Simulation summary

triclinic C7H5Br2NO2 (No. 2), -2% axial strain in the [001] direction
functional: HSE06+D3(BJ)
calculated energy gap: 3.69 eV

rock-salt ZnS
functional: MACE-MPA-0 (machine-learned potential)
mean atomic volume: 16.5 Å³/atom
measured: ZnS (8-layer polytype, P63mc): volume 19.71 Å³/atom (diffraction)